crystal	symmetry	case	experimental value	theory	remark	result
polar orthorhombic O2Zr(100) surface	-	5.3 Å thick film	O2Zr (phase not stated): band gap 5.8 eV (gate oxide)	PBE	-	calculated electronic band gap 3.77 eV
S2Se2SiSn	No. 5	-	-	LDA	doubtful	CBM effective mass 0.66 m0
magnesium zinc aluminum oxide (MgZnAl4O8)	No. 216	-	-	LDA	doubtful	harmonic mean of the directional hole effective masses 1.168 m0
Mo-Ag compound MoAg	No. 11	(010) slab, 8.2 Å thick film	-	r2SCAN+SOC	-	electronic DOS in a window of about ±0.2 eV centered on the Fermi energy 0.555 states/eV per atom
CsCl-type CsI	No. 221	-	volume 47.62 Å³/atom (diffraction)	PET-OMAD-S (machine-learned potential)	-	cell volume per atom 45.6 Å^3/atom
niobium tungsten molybdenum selenide (NbW2MoSe8)	No. 25	neutral Va_Se (next to 2 Nb and 1 W), cell size N_atoms = 24	-	PBE+D3(BJ)	-	average nearest-neighbor outward relaxation at the defect site -0.110 Å; greatest distance moved by any host atom 0.147 Å
SeTeW	No. 186	neutral W_Te, cell size N_atoms = 24	-	rVV10	-	average nearest-neighbor outward relaxation at the defect site -0.233 Å; greatest distance moved by any host atom 0.256 Å
scandium indium gallium oxide (ScInGa2O6)	No. 164	Ge_Ga, site fraction 1/6	-	SevenNet-0 (machine-learned potential)	-	substitution energy 1.32 eV
Al2B3InN6	No. 157	-	-	LDA	-	formation energy from the elements -0.93 eV per atom
magnesium zinc oxide (MgZnO2)	No. 156	(11-20) slab, 4.9 Å thick film	-	MACE-MPA-0 (machine-learned potential)	-	γ_surf 1.17 J m⁻²
Ba2Li2CS	P-6m2	neutral S vacancy, 24-atom cell	-	MS2	-	calculated widest gap in the density of states around E_F 0.333 eV; calculated occupied-unoccupied gap 0.333 eV
In4Sb3N	P-43m	-	-	PBE	-	calculated electronic band gap 0.00 eV